formula; symmetry; system; functional; theoretical band-gap energy [eV]; experiment
CdNaSb; Pnma; -; HSE06; 0.62; -
Zn₃Cs₂O₄; Ibam; -; HSE06; 3.67; -
Bi₂TlO₄I; P4/mmm; -; an optimally tuned hybrid with spin-orbit coupling; 2.28; -
BiYSe₃; R3m; -; PBE; 1.24; -
TlHg2ScF6; Pmmm; -; r2SCAN+rVV10; 2.10; -
BeSO₄; Pc; -; r2SCAN; 7.64; -
NiCs₂Sb₂; Pmma; -; HSE06; 1.31; -
FeSiN2; Pna21; -; r2SCAN; 0.83; -
Sc₂S₃O₁₁; P1̄; -; evGW0; 8.02; -
TlLi₅O₄; Pmmn; -; HSE06; 3.07; -
V2O3; C2/m; -; r2SCAN+U; 0.65; V2O3 (phase not stated): band gap 0.66 eV (70 K)
Hg3S2Cl2; C222; -; HSE06; 3.29; Hg3S2Cl2 (I213): band gap 2.56 eV (indirect)
Te₃S₉; R3; -; DD-r2SCANH with spin-orbit coupling; 2.59; -
Li2PbO2; P21/m; -; HSE06; 3.14; -
Pt₂Ni₂FeTh; Cmmm; -; PBE; 0.00; -
KB5O7(OH)2; P21/c; -; r2SCAN+rVV10; 6.73; -
ordered Cs₀.₅Na₀.₅Sn; P2₁/c; -; HSE06; 1.34; -
GaInRb₂H₄; Pmma; start: r²SCAN; GW (G0W0@r2SCAN); 1.59; -
Si4As2S11; Cm; -; HSE06; 3.12; -
Tl2AuBr3; R-3; -; HSE06; 2.66; -
HgTe; P4/mcc; -; r2SCAN; 0.76; HgTe (F-43m): band gap 0.0 eV (300 K)
Li₂CO₃; Cmc2₁; -; PBE0; 8.10; Li2CO3 (C2/c): optical gap 7.5 eV (roughly, between 7.1 and 7.6 eV by the onset's assumed shape, at 295 K, by reflection electron energy loss spectroscopy)
NiPS3; C2/m; -; r2SCAN+rVV10; 1.54; optical gap 1.8 eV (roughly, the onset of absorption above weak d–d peaks, between 10 and 400 K, by spectroscopic ellipsometry, on a single crystal)
Ag₂S₄O₁₃; C2; -; HSE06; 5.01; -